First-principles data

When V9Nb2 in C2/m (at 12 GPa) is calculated with DFT (PBEsol), the V/N is 13.1 Å³ per atom.

When tetragonal Mg2CuAlSe4 in I-4 (at 6 GPa) is calculated with HSE06 hybrid DFT, the V/N is 22.0 Å³ per atom.

Measurements on C4H7I2NS2 (Cc) find a volume of 15.58 Å³/atom (293 K, diffraction). We ran HSE06+D3(BJ) on monoclinic C4H7I2NS2 in Cc and found that its V/N is 14.6 Å³ per atom.

When rhombohedral GaCoF6 in R-3 (+0.75% uniaxial strain along [0001]) is calculated with r2SCAN meta-GGA, the V/N is 11.6 Å³ per atom.

When Rb2KNaCu2P2 in Pm is calculated with HSE06 hybrid DFT, the V/N is 27.3 Å³ per atom.

When orthorhombic Co2Ni3Al4 in Pmmm is calculated with DFT (PBEsol), the V/N is 14.0 Å³ per atom.

We ran r²SCAN+D3(BJ) on rhombohedral Bi2SbGaTe6 in R3m and found that its V/N is 32.4 Å³ per atom.

We ran DFT-LDA on Mn2Ga2Si in P-3m1 (-3% biaxial strain in the (0001) plane) and found that its V/N is 12.7 Å³ per atom.

When orthorhombic La2GaAl4Si in Amm2 is calculated with r2SCAN meta-GGA, the V/N is 21.6 Å³ per atom.

When rhombohedral molybdenum triboride in R-3m is calculated with rMS-RPBEl, the V/N is 8.5 Å³ per atom.

We ran DFT-LDA on tetragonal NpPd2Si2 in I4/mmm and found that its V/N is 16.1 Å³ per atom.

We ran r²SCAN+rVV10 on NbMoSeTe3 in P-6m2 and found that its V/N is 25.1 Å³ per atom.

We ran rev-vdW-DF2 on monoclinic ordered Al0.25Ga0.75Te0.75Se0.25 in Cm (-1% biaxial strain in the (001) plane) and found that its V/N is 28.9 Å³ per atom.

We ran r2SCAN meta-GGA on monoclinic Ge6Se5Te in C2/m (at 1 GPa) and found that its V/N is 23.1 Å³ per atom.

We ran r2SCAN meta-GGA on monoclinic LuGa3C3 in Cc and found that its V/N is 13.2 Å³ per atom.

When unstrained C9H5N (P-1) is measured, the volume is 11.28 Å³/atom (120 K, diffraction). When triclinic C9H5N in P-1 (+3% biaxial strain in the (010) plane) is calculated with r²SCAN+D3(BJ), the V/N is 11.3 Å³ per atom.

When cubic Rb3CrH6 in Fm-3m is calculated with HSE06 hybrid DFT, the V/N is 17.4 Å³ per atom.

When Sr3Ta2O8 in R-3m (-2% uniaxial strain along [1-100]) is calculated with DFT (PBEsol), the V/N is 15.4 Å³ per atom.

When hexagonal SrNiO3 in P63/mmc (+0.8% biaxial strain in the (11-20) plane) is calculated with PET-MAD-S 1.6 (machine-learned potential), the V/N is 12.1 Å³ per atom.

When trigonal SrMgAg2In2 in P-3m1 (+0.5% biaxial strain in the (0001) plane) is calculated with TM, the V/N is 24.3 Å³ per atom.

When MgHg2S3 in Cc (+2.4% uniaxial strain along [010]) is calculated with MACE-MPA-0 (machine-learned potential), the V/N is 25.9 Å³ per atom.

We ran HSE06 hybrid DFT on orthorhombic WAs in Cmcm and found that its V/N is 15.6 Å³ per atom.

When rhombohedral La3Co7Pd2 in R-3m is calculated with DFT (PBEsol), the V/N is 15.6 Å³ per atom.

We ran r2SCAN meta-GGA on trigonal Nb2Co4Al3 in P-3m1 (remark: doubtful) and found that its V/N is 13.4 Å³ per atom.